Simulation summary

- Cd2HgSeTe2(11-20) surface (space group P3m1), thickness t = 4.5 Å: hybrid DFT (HSE06) E_vac − E_CBM 3.50 eV
- ordered NiGe0.5Si0.5(100) surface (space group Pmn21), thickness t = 10.2 Å: revPBE (remark: doubtful: it includes the strain energy of another functional's geometry) γ_surf 1.45 J/m²
- Mo2ReS8W (space group Pm): PBE+D3(BJ) (remark: doubtful) D(E) averaged from about 0.4 eV below to about 0.4 eV above E_F 0.334 states/eV per atom
- SSe2Te2Zn5 (space group Cm): GLLB-SC (remark: doubtful) m_h* (harmonic average over directions) 0.260 m_e
- rutile germania (space group P42/mnm): SCAN theoretical electronic band gap 2.06 eV [expt.: band gap = 4.68 eV (rutile, 10 K, optical absorption)]
- fluorite-type scandium dihydride(110) surface (space group Fm-3m), thickness t = 10.0 Å: r2SCAN+rVV10 work function φ 2.15 eV
- C3Hf2Ta (space group I4/mmm): SevenNet-0 (machine-learned potential) (remark: without LO-TO splitting) highest phonon wavenumber at q = 0 (without LO–TO splitting) 622 cm-1
- B6Mg2Y (space group P2/m), substitutional lutetium on the yttrium site (Lu_Y), 1/4 substitution: PET-OMat-S (machine-learned potential) substitution energy -0.37 eV
- ordered Ga0.5Al0.5N (space group C222), substitutional mercury on the aluminum site (Hg_Al), -0.5% biaxial strain in the (110) plane (cubic {100}), 1 in 8 substituted: DFT-PBE net spin magnetic moment per cell 0.920 Bohr magnetons, maximum site-projected spin moment 0.104 Bohr magnetons
- rutile hafnia(100) surface (space group P42/mnm), thickness t = 12.0 Å: MACE-MPA-0 (machine-learned potential) γ_surf 1.12 J/m²
- InGaAs2 (space group P3m1): PBE+D3(BJ) cell volume per atom 25.7 Å3/atom
- Nb6AlIn (space group Pm-3): DFT-PBE (remark: doubtful: the cell and its end members may not have kept one structure) mixing energy relative to Nb3Al and Nb3In in the Pm-3n structure 2.256 meV per atom
- L12 PdPt3: DFT (LDA) formation energy from the elements -0.03 eV per atom
- aluminum nitride(001) surface (space group Fm-3m), thickness t = 10.1 Å: DFT-PBE ionisation energy 4.76 eV [expt.: AlN (P63mc): ionisation energy = 9.5 eV (air-exposed epitaxial film, unchanged after sputter and anneal, synchrotron ARUPS)]
- ordered Ga0.5Al0.5P(11-20) surface (space group P3m1), thickness t = 9.6 Å: PBE+D3(BJ) E_vac − E_CBM 3.91 eV
- AlN4PSc2Y2(010) surface (space group Imm2), thickness t = 6.8 Å: SCAN work function φ 2.91 eV
- InBi, (100) film, about 10 Å thick, with As for the outermost Bi: DFT-PBEsol D(E) averaged from about 0.2 eV below to about 0.2 eV above E_F 0.286 states/eV per atom
- ordered W0.5Mo0.5Se2 (space group C2/m): hybrid DFT (HSE06) theoretical electronic band gap 1.26 eV [expt.: W0.5Mo0.5Se2 (monolayer, P63/mmc): optical gap = 1.65 eV (monolayer, 12 K, photoluminescence)]
- InGa3As4 (space group Cm): DFT-PBE lattice parameter a 15.37 angstrom, unit-cell edge length b 4.132 angstrom, c 7.162 angstrom, density 5.138 g/cm3, avg. NN distance r_NN 2.511 angstrom, conventional unit-cell parameter β 117.6 °
- LiAlC2O6 (space group R-3), P substituting for O, 1 in 24: DFT (LDA) net spin magnetic moment per cell 1 Bohr magnetons, maximum site-projected spin moment 0.358 Bohr magnetons
- SSb4Se3Te2 (space group P1), neutral selenium vacancy (V_Se) (site 3 of 3), 30-site supercell, all Δμ = 0 relative to the elemental phases: PET-OMAD-S+D3(BJ) (machine-learned potential) E_f 1.73 eV
- ordered W0.75Mo0.25N (space group Cm), neutral nitrogen vacancy (V_N) (next to 6 W), cell size N_atoms = 24: DFT-PBE D(E) averaged from about 0.4 eV below to about 0.4 eV above E_F 0.448 states/eV per atom
- BaO6SrTiZr (space group Pmmm): SCAN average electron effective mass 0.64 m_e
- HfSnO4, (010) film, about 7 Å thick ({100} on the underlying tetragonal axes): HSE06@PBE theoretical E_g (direct) 3.943 eV
- ordered ZnS0.75Se0.25 (space group P3m1), neutral sulfur vacancy (V_S) (site 1 of 3), 32-site supercell, all Δμ = 0 relative to the elemental phases: DFT (LDA) E_f 4.70 eV
- LiNbO3-type magnesium metasilicate, neutral magnesium vacancy (V_Mg), cell size N_atoms = 40: PBE0 theoretical largest gap near E_F 6.226 eV, theoretical HOMO-LUMO gap 0.990 eV, net spin magnetic moment per cell 2 Bohr magnetons, maximum site-projected spin moment 0.309 Bohr magnetons [expt.: undoped MgSiO3 (enstatite, Pbca): band gap = 8.8 eV (300 K, normal-incidence specular reflectance)]
- ordered Al0.5Ga0.5As(010) surface (space group Cm), thickness t = 4.0 Å: rSCAN theoretical E_g (direct) 2.220 eV
- 2H-WSSe (space group P63mc): PET-OMat-S+D3(BJ) (machine-learned potential) cell volume per atom 18.7 Å3/atom
- LaIrSi3 (space group I4mm), (100) surface, 6.4 Å film: vdW-DF2 D(E) averaged from about 0.2 eV below to about 0.2 eV above E_F 0.377 states/eV per atom
- BiC6P2V3, two-dimensional (2D) nanosheet: HSEsol (remark: doubtful) ionisation energy 6.38 eV
- CVW(100) surface (space group Pmn21), thickness t = 7.4 Å: DFT-PBE γ_surf 3.45 J/m²
- α-Sn (space group Fd-3m), (111) surface, 15.1 Å film, hydrogen-capped: DFT (r2SCAN) ionisation energy 4.64 eV